Calculated properties

* ordered Nb₀.₇₅Ta₀.₂₅O₂ (Pmmm): MACE-MPA-0 (machine-learned potential) cell volume per atom 12.2 A^3/atom
* Mg₂N₃Sb (C2/c): revM06 cell volume per atom 12.5 A^3/atom
* SnV₂ (I4/mmm): r²SCAN-L cell volume per atom 15.8 A^3/atom
* Sr2AlNbO6 (Fm-3m): DFT-r2SCAN cell volume per atom 11.8 A^3/atom
* CdGeIn₂O₅ (P3m1): rev-vdW-DF2 cell volume per atom 13.6 A^3/atom
* Cs₄Pd₂SeTe₃ (Cmc2₁), Cm order with 50% unlike pairs: r²SCAN+rVV10 cell volume per atom 35.8 A^3/atom
* HfSeSi (P4/nmm): DFT-r2SCAN (remark: doubtful: it relaxed to a cell whose proportions differ from the given one's by over 8%) cell volume per atom 19.2 A^3/atom; vs measured: volume = 18.27 Å³/atom (diffraction)
* ReW₈ (I4/mmm): DFT-PBEsol cell volume per atom 15.6 A^3/atom
* LaZnHfAs3 (P21/m), +2.4% uniaxial strain along [001]: PET-MAD-S 1.6 (machine-learned potential) cell volume per atom 23.1 A^3/atom
* B₂BaGa₂Se₇ (R32): DFT-r2SCAN cell volume per atom 32.9 A^3/atom
* Ta2Cu3 (P4/nmm): DFT (LDA) cell volume per atom 13.6 A^3/atom
* CuGa₂Zn (Cmcm), -2% biaxial strain in the (010) plane: HSE12+SOC cell volume per atom 15.4 A^3/atom